DFT results

With r²SCAN, we obtain for the (131) surface of CeCu2Si (Cmcm) (remark: on (131), with the saddle 1.40 eV below the gas) a r2SCAN activation energy for CO₂ dissociation from the gas phase of 0.00 eV.
With HSE06, we obtain for monoclinic CdCu₂GeTe₂S₂ (No. 5) a calculated band gap of 1.0 eV.
Calculations on cubic Zr₇Pd₁₆Ga₈Sn intermetallic (No. 225) with PBEsol yield a formation enthalpy of -0.7 eV atom⁻¹.
Calculations on rhombohedral KScO₂ (potassium scandium oxide) (No. 166) with r2SCAN+rVV10 yield a ρ_calc of 3.57 g/cm3, a decomposition energy (negative if stable) of -126 meV atom⁻¹ and an E_coh of 5.80 eV atom⁻¹. In experiments on it, the density is 3.46 g/cm³ (α-NaFeO2 type, powder).
With r²SCAN, we obtain for a dilute Pt solute in Ti2TaC2 (C2/c) a solution enthalpy ΔH_sol of platinum of 1.86 eV, an E_sol(Pt) at the solubility limit of 3.83 eV and a misfit volume of Pt of -2.7 Å³.
Calculations on orthorhombic Fe₂PrGeC (No. 63) with r²SCAN yield a ρ_calc of 7.22 g/cm3, a decomposition energy (negative if stable) of 95 meV atom⁻¹ and a D(EF) of 0.29 per eV per atom.
With band alignment in G0W0 (on r2SCAN's bands), we obtain for the (100) surface of α-NbO2 (I41/a) a G₀W₀ ionisation potential (IP) of 5.02 eV and a depth of the G0W0 conduction band minimum below the vacuum level at the most stable surface of 3.75 eV.
With G0W0 with the Bethe-Salpeter equation (from r2SCAN), we obtain for orthorhombic BaTm₂O₄ (barium thulium oxide) (No. 62) (remark: 4f levels left out) a calculated G0W0+BSE optical gap of 5.14 eV, a lowest direct exciton energy (G0W0+BSE) of 5.14 eV and a calculated Eb of the optical-gap exciton of 0.39 eV.
Calculations on BaSm2CoO5 (Immm) with r2SCAN+U yield a volume of 15 Å³ per atom. Measurements on BaSm2CoO5 (Immm) find a volume of 14.54 Å³/atom (diffraction).
Calculations on cubic La₁₂Ni₆Ga intermetallic (No. 204) with r²SCAN yield a ρ_calc of 6.62 g/cm3, a decomposition energy (negative if stable) of -1 meV atom⁻¹, an E_coh of 4.37 eV atom⁻¹ and a D(EF) of 0.96 per eV per atom.
Calculations on monoclinic FeZnSi₂O₆ (No. 15) with r2SCAN+U+rVV10 yield a bulk elastic modulus of 101 GPa.
With r2SCAN+rVV10, we obtain for the (100) face of cubic ordered ZnSe₀.₂₅S₀.₇₅ (No. 215) a surface energy γ of 0.9 J/m^2.
Calculations on triclinic Pb₈Ge₇VF₄₈ (No. 2) with r²SCAN yield a mean sound velocity (Debye average) of 1.52 km/s, a maximum speed of sound in any direction of 3.83 km/s, a lowest elastic wave velocity along any direction of 0.84 km/s, an acoustic impedance Z (polycrystal) of 14.6 MRayl and a minimum lattice thermal conductivity at 300 K (Cahill model) of 0.52 W/(m K).
With r²SCAN, we obtain for orthorhombic CaY₃Au₂ intermetallic (No. 26) a G-modulus of 22 GPa and a modulus of elasticity in tension of 59 GPa.
With r²SCAN, we obtain for Ac3CoO6 (Cmc21) a calculated band gap of 0.9 eV.
With r2SCAN+D4, we obtain for tetragonal Zr₂GeAsTe₂ (No. 115) a ρ_calc of 6.75 g/cm3, a decomposition energy (negative if stable) of 21 meV atom⁻¹ and a D(EF) of 0.25 per eV per atom.
Calculations on Tl2Cu2GeSe4 (Fmm2) with HSE06 yield a calculated smallest valence-to-conduction band separation at the same k-point of 0.81 eV and a calculated band-gap energy (incl. SOC) of 0.58 eV.
With r2SCAN+U, we obtain for orthorhombic iron orthogermanate (No. 62) a largest atomic magnetic moment of 3.47 μB, a μ0M of 0.00 T and a min(E_non-FM) − EFM of -18 meV per magnetic atom. Measurements on Fe2GeO4 (Fd-3m) find an ordered moment of 3 μB (for Fe, give or take 0.1, in a non-coplanar order with six propagation vectors, by neutron diffraction, on a single crystal).
With the study of doping limits (r2SCAN+rVV10, against HSE06's band edges), we obtain for Ge3As2Se6 (R-3m) an n-type doping limit below the CBM of 0.81 eV and a p-type doping limit above the VBM of -0.05 eV.
Calculations on the (107) face of tetragonal gadolinium oxytelluride (No. 139) with r²SCAN yield a surface energy γ of 0.8 J/m^2.
With Boltzmann equation in PET-MAD, on a structure that the potential relaxed and DFT didn't, we obtain for monoclinic ordered MgSnAs₀.₅P₁.₅ (No. 5) (temperature: 300) a MLIP-BTE ⟨κ_lat⟩ at 300 K of 13.60 W/(m K), a lattice contribution to the thermal conductivity at 300 K, maximum over all directions (Boltzmann transport, machine-learnt potential) of 14.94 W/(m K), a smallest principal value of the MLIP-based BTE lattice thermal conductivity tensor at 300 K of 12.63 W/(m K), a lattice thermal conductivity anisotropy ratio κ_max/κ_min at 300 K (BTE, machine-learned potential) of 1.18, an isotopically pure mean κL at 300 K (MLIP, BTE) of 14.13 W/(m K) and an average phonon broadening relative to mode frequency at 300 K from the BTE with a machine-learning force field of 0.76 %.
With r2SCAN+rVV10, we obtain for cubic K₃SbSe₃ (No. 198) a G-modulus of 10 GPa and a modulus of elasticity in tension of 24 GPa.
Calculations on rhombohedral As₂Te₂S (No. 166) (start: HSE06) with G0W0@HSE06 yield a minimum direct energy gap Eg from HSE06-based G₀W₀ of 1.06 eV and a G0W0 offset of the lowest direct gap above the band gap (HSE06 starting point) of 0.08 eV.
With RPBE, we obtain for monoclinic Mg₇In₂ intermetallic (No. 12) (slab: large) an energy of chlorine adsorption with the revised Perdew–Burke–Ernzerhof (RPBE) functional of -1.75 eV, a ΔE_OH* (RPBE) of -1.56 eV and a ΔE_Cl* − ΔE_OH* from RPBE of -0.189 eV.